CoAuNa2O4(0 1 0) surface (Amm2), 7.2 Å film by HISS (remark: not the ground state) => E_vac − E_VBM 6.29 eV
Al2CuCo2 (I4/mmm), neutral Co_{Al} defect, 25-atom cell by PBEsol+SOC => density of states within about 0.4 eV of the Fermi energy 0.814 states/eV per atom, total spin moment ms of the cell 13.57 μ_B, highest spin magnetic moment among all atomic sites 1.374 μ_B, largest absolute orbital contribution to an atom's magnetic moment 0.100 μ_B
MgS2 (R-3m), (11-20) surface, 3.9 Å film by PBEsol => E_vac − E_VBM 5.62 eV
Zn2Cl3Br (Pmm2), Sb substituting for Zn (next to 2 Br and 2 Cl), 1 in 8 by r2SCAN+D3(BJ) => ΔE_sub 2.82 eV
In3GaTeSe3 (Pm) by rev-vdW-DF2 => computed VBM–CBM gap 0.20 eV
Ga4HgP4Se(11-20) surface (R3m), 3.9 Å film by r2SCAN => computed smallest direct gap 2.029 eV
ReWTaS6, As_{S} defect (next to 1 Re and 2 W) in a sheet, 1 in 30 by PBEsol => work function φ 5.71 eV
W3GeSi5 (Fmm2), neutral Ge_{W} defect (next to 3 Ge and 7 Si), 27-atom cell by optB86b-vdW => density of states within about 0.4 eV of the Fermi energy 0.231 states/eV per atom
PtNbS2Se2 (Pm), two-dimensional crystal, 5 layers by r2SCAN+D3(BJ) => average nearest-neighbour interatomic distance 2.457 Å, thickness between the outermost atoms 27.12 Å, mean layer spacing 5.942 Å
YHBrI (R3m), two-dimensional crystal, 1 layer by HSE06+D3 => thickness between the outermost atoms 4.002 Å, lattice parameter a 3.902 Å
Nb2GaC (niobium gallium carbide) (R-3m) by mBEEF (remark: doubtful: it includes the strain energy of another functional's geometry) => ΔEf -0.50 eV per atom
ordered Li2SiSe2.5S0.5 (Cm) by HSE06 => computed VBM–CBM gap 3.20 eV
VPt3 (P63/mmc), (0001) surface, 4.5 Å film by HSE06 (remark: doubtful: it includes the strain energy of another functional's geometry) => surface energy σ 1.58 J/m^2
Al2In5As6Sb (Cm), neutral H_{i} defect, 28-atom cell, from the pure elements by LDA (remark: doubtful: it includes the strain energy of another functional's geometry) => energy of formation 1.22 eV
RuFe2Al3 (P4/mmm), neutral Fe-on-Ru antisite, 24-atom cell by PBEsol+DMFT => max. long-lived d moment (PM state) 1.465 μ_B, maximum short-time (τ = 0) d-shell moment 2.106 μ_B
AlCuW(0001) surface (P3_112), 6.4 Å film by LDA => work function φ 4.63 eV
CrKSeTe (R3m) by r2SCAN => average volume per atom 26.5 Å3/atom
AgCu2VSe4 (P-42m), neutral Ag vacancy, 32-atom cell, from the pure elements by r2SCAN => energy of formation 0.67 eV
CuAlSeTe (Cc) by MS0 => ΔEf -0.52 eV per atom
CaF2 (calcium fluoride) (Fm-3m) by PET-OMAD-S (machine-learned potential) => average volume per atom 13.3 Å3/atom; vs experiment: volume = 13.58 Å³/atom (diffraction)
Ta3Hf2Si4 (P2_1/c), neutral V_{Si} defect (next to 4 Hf, 1 Si and 4 Ta), 36-atom cell by r2SCAN+rVV10 => density of states within about 0.4 eV of the Fermi energy 0.292 states/eV per atom
Y5TiN6 (C2/m), (010) surface, 15.1 Å film by LDA => density of states within about 0.2 eV of the Fermi energy 0.242 states/eV per atom
ordered LuSe0.75S0.25 (Pm-3m), neutral V_{Lu} defect (next to 6 Se), 32-atom cell, from the pure elements by BEEF-vdW (remark: doubtful: it includes the strain energy of another functional's geometry) => energy of formation -1.13 eV
Al2Ir2Fe2MnTi (P-4m2), neutral Fe_{Al} defect (site 2 of 2), 32-atom cell, from the pure elements by r2SCAN (remark: doubtful) => energy of formation 1.00 eV
Si (silicon) (P222_1), neutral V_{Si} defect (site 5 of 7), 72-atom cell, from the pure elements by r2SCAN => energy of formation 3.79 eV
HfCu2Tl2S4(0 1 0) surface (C2/m), 3.7 Å film by N12 => computed VBM–CBM gap 1.01 eV
LuVO3 (Pnma), (100) surface, 8.3 Å film by r2SCAN => E_vac − E_VBM 3.74 eV
Cu2CdGeSe4 (copper cadmium germanium selenide) (Pmn2_1), (0 1 0) facet, 13.7 Å film by PBEsol => E_vac − E_VBM 5.01 eV
TaNiO4 (I4_1md) by r2SCAN => CBM effective mass 3.34 m₀
WNbSe3Te (P3m1), Br_{Te} defect (site 2 of 2), 1 in 6 by r2SCAN+rVV10 => lattice parameter a 3.426 Å, unit-cell edge length c 26.32 Å, ⟨d⟩ from the doped site to its 3 NNs 2.641 Å, atomic volume change ΔΩ/Ω0 -1.614 %
PtSi, (110) film, about 8 Å thick, with Ge for the outermost Si by HSE06 => work function φ 4.73 eV
Mg2PbMnO6 (R3), Li substituting for Mg (site 1 of 2), 1 in 8 by r2SCAN+rVV10 => ΔE_sub 3.76 eV